DFT results

[PBEsol] strontium calcium silicide SrCaSi4 (space group No. 119), (100) slab, 4.3 Å film: surface energy = 0.96 J/m²
[PET-OMAD-S (machine-learned potential)] Ca2InBi5 intermetallic (space group No. 139), neutral bismuth-site vacancy (V_{Bi}) (next to 8 Bi and 4 Ca), 32-atom cell, from the pure elements: defect formation energy = 0.47 eV
[PBEsol+DMFT] Fe3CoP4 (space group Pm), Mn substituting for Co, 1 in 4: largest lasting moment of a d shell in the paramagnet = 0.680 μB, largest instantaneous moment of a d shell = 1.902 μB
[HISS+SOC] lithium lutetium sulfide LiLuS2 (space group No. 141): calculated smallest direct gap = 3.372 eV, hole mass (harmonic mean over directions) = 0.510 m_e
[HISS] niobium manganese phosphide NbMn4P2 (space group No. 136), (001) slab, 3.6 Å film (remark: doubtful: it includes the strain energy of another functional's geometry): surface energy = 2.83 J/m²
[HSE06] HfPtNiZn intermetallic (space group No. 119): calculated band gap = 0.00 eV
[r2SCAN] delafossite PdCoO2 (space group R-3m): lattice constant a = 2.826 Å, lattice constant c = 17.75 Å [experiment: a = 2.83, c = 17.73 Å (3R delafossite, 300 K)]
[PBEsol] tantalum niobium indium carbide TaNbInC (space group No. 187), (11-20) slab, 7.9 Å film: work function = 3.82 eV
[PBEsol] Mg2Pt3Ga2 intermetallic (space group No. 166): density of states within about 0.4 eV of the Fermi level = 0.233 states/eV per atom
[vdW-DF] Ba3In3Ga2 intermetallic (space group No. 194), neutral nitrogen interstitial (N_{i}), 32-atom cell, from the pure elements (remark: doubtful: it includes the strain energy of another functional's geometry): defect formation energy = -0.42 eV
[PBEsol] scandium titanium arsenide Sc4TiAs5, (100)-oriented film, about 8 Å thick ({310} on the underlying cubic axes), with Lu for the outermost Sc: mean distance to the nearest neighbour = 2.581 Å, height between the outermost atoms = 8.102 Å, distance from a replaced site to the nearest atom of the rest of the film = 2.650 Å
[PBEsol+SOC] scheelite-type ScVO4 (space group No. 88), platinum-for-vanadium substitution (Pt_{V}), 1 in 4 (remark: doubtful): net spin moment of the cell = 0.462 μB, largest spin moment on one atom = 0.161 μB, largest orbital moment on one atom, in size = 0.096 μB
[HSE06] strontium tantalum oxide SrTa2O6, (010)-oriented film, about 8 Å thick (on the ordered crystal's own axes), with V for the outermost Ta: electron affinity = 3.46 eV
[r²SCAN+D3(BJ)] ZnIn2Se4 (space group P3m1), sheet, 2 layers: mean distance to the nearest neighbour = 2.551 Å, height between the outermost atoms = 23.08 Å, mean spacing of the layers = 13.09 Å
[LDA] Hf5RuRh4 intermetallic (space group No. 123), (110) slab, 9.3 Å film: density of states within about 0.2 eV of the Fermi level = 0.593 states/eV per atom
[PET-OMat-S (machine-learned potential)] α-Ti3C2Si, gallium-for-silicon substitution (Ga_{Si}), 1 in 8: substitution energy = 0.13 eV